Calculated properties

Task: estimate the LDA result for a thin film exposing the (001) face of nickel monosilicide (NiSi) (≈11 Å thick, Ni → Pt substitution at the outermost Ni sites).
Answer: electronic DOS in a window of about ±0.2 eV centered on the Fermi energy 0.324 states/eV per atom

Task: estimate the LDA result for a mercury dopant on an aluminum site (site 2 of 3) in ordered Ga0.5Al0.5P (P3m1, #156) (1 out of 9) (remark: doubtful: it includes the strain energy of another functional's geometry).
Answer: substitutional energy 2.32 eV

Task: estimate the HSE06 result for a thin film exposing the (10-10) face of Sc2AlN3 (slab thickness ca. 8 Å, Miller indices {211} referred to the underlying cubic lattice).
Answer: calculated energy band gap 1.61 eV

Experimentally, bulk GaSe (2H epsilon layered hexagonal, P-6m2) has a smallest direct gap of 2.02 eV (300 K, optical absorption).
Task: estimate the HSE06@PBE result for a nanosheet of 2H epsilon-gallium monoselenide (layer number N = 1).
Answer: calculated minimum direct band gap 2.955 eV

Task: estimate the PBEsol result for a barium dopant on a strontium site in Sr2Pt5Cd5 (Amm2, #38) (with 16.7% barium).
Answer: electronic DOS in a window of about ±0.4 eV centered on the Fermi energy 0.410 states/eV per atom

Task: estimate the PET-OMat-S (machine-learned potential) result for MnCoNi6 (P4/mmm, #123).
Answer: E_form -0.05 eV per atom

Q: What does PET-OMat-S (machine-learned potential) give for Pt2Pd6SiGe7 (Cm)?
A: The GH is 45.88 GPa, the modulus of elasticity (Hill average) is 123.1 GPa, the ω_max(Γ) of the simulation cell is 342.9 1/cm, the enthalpy of mixing ΔH_mix from the Cmc21 end members PtPd3Si4 and PtPd3Ge4 is 2.895 meV/atom, the Hill-averaged Poisson ratio is 0.342 and the longitudinal sound speed in the polycrystalline material is 4.403 km s⁻¹.

Task: estimate the MACE-MPA-0 (machine-learned potential) result for Mo substituting for V in VCoSb (F-43m) (1 in 8).
Answer: substitutional energy 0.89 eV